Formula  Space group  System  experimental value  Method  Remark  Calculated band gap [eV]
MnBr2  C2/m  -0.8% biaxial strain in the (001) plane  MnBr2 (P-3m1): band gap 5.1 eV (film, 2 layers, 1.7 K, scanning tunnelling spectroscopy)  r2SCAN+rVV10  -  2.74
AlGaCu₂O₄  P-3m1, trigonal  +2% uniaxial strain along [0001]  unstrained CuAl0.5Ga0.5O2 (alloy, R-3m): band gap 2.84 eV (optical absorption)  B3LYP  -  3.17
CuAg₃Cl₄  R-3m, rhombohedral  -  -  GFN1-xTB (tight binding)  -  0.79
Ga6AlP3As4  R3m  +3% uniaxial strain along [11-20], other dimensions held  -  r2SCAN  -  1.07
Al₂PAs  R3m, rhombohedral  -  -  r2SCAN+D3(BJ)  -  1.72
Ta₂LiKO₆  R3, rhombohedral  -  -  HSE06@PBE  -  4.67
Sn₃Ge₃Si₂  P3m1, trigonal  at 1.5 GPa  -  HSE06  doubtful: the k-points may have missed a band edge, or a crossing of bands  0.16
AlIn₆As₇  R3m, rhombohedral  -  -  PBE  -  0.00
Sn₂CaCdCu₄S₈  P-42m, tetragonal  -  -  r2SCANh  -  1.20
Zn₂SbBr  P3m1, trigonal  -  -  r2SCAN+D4  -  0.00
GaN  -  +0.75% biaxial strain in the (0001) plane  unstrained GaN (wurtzite, P63mc): band gap 3.39 eV (298 K)  PBE0@PBE  -  3.49
Bi₃SbTe₆  -  nanosheet, +2% uniaxial strain along a shortest lattice vector, other dimensions held  -  HSE06@PBE  -  1.14
TiNbCo4  R-3m  -  -  LAK  -  0.00
CuNaH₂O₂  P-4m2, tetragonal  -  -  MS2  -  0.00
SiO2  P6422  -  SiO2 (phase not stated): band gap 9.0 eV (300 K)  HSE03  -  7.23
GeSiO₄  Cmmm, orthorhombic  +1.5% uniaxial strain along [100], other dimensions held  -  GW (G0W0 from PBE)  -  5.34